| crystal | space group | theory | elastic constant C33 [GPa] | elastic constant C44 [GPa] | elastic constant C66 [GPa] | measured |
|---|---|---|---|---|---|---|
| TbB4 (terbium boride) | P4/mbm | AM05 | 452 | 119 | 134 | - |
| triclinic CuWO4 | P-1 | DFT (PBE) | 153 | 65.0 | 61.9 | - |
| CuAl2-type Zr2Ni | - | BEEF-vdW | 156 | 22.7 | 7.7 | C33 = 144.8 GPa (single crystal, 293 K), C44 = 23.99 GPa (single crystal, 293 K), C66 = 9.66 GPa (single crystal, 293 K) |
| gamma-CuBr | F-43m | revPBE | 44.9 | 17.7 | 17.7 | C44 = 14.7 GPa |
| wurtzite GaN | - | MS2 | 378 | 90.8 | 108 | C33 = 398 GPa (single crystal, 300 K), C44 = 105 GPa (single crystal, 300 K), C66 = 123 GPa (give or take 10) |
| monticellite (CaMgSiO4) | - | revPBE | 198 | 52.4 | 46.2 | - |
| chalcopyrite CuInTe2 | - | AM05 | 65.5 | 28.9 | 29.5 | - |
| beta-CoAl | - | BEEF-vdW | 300 | 142 | 142 | - |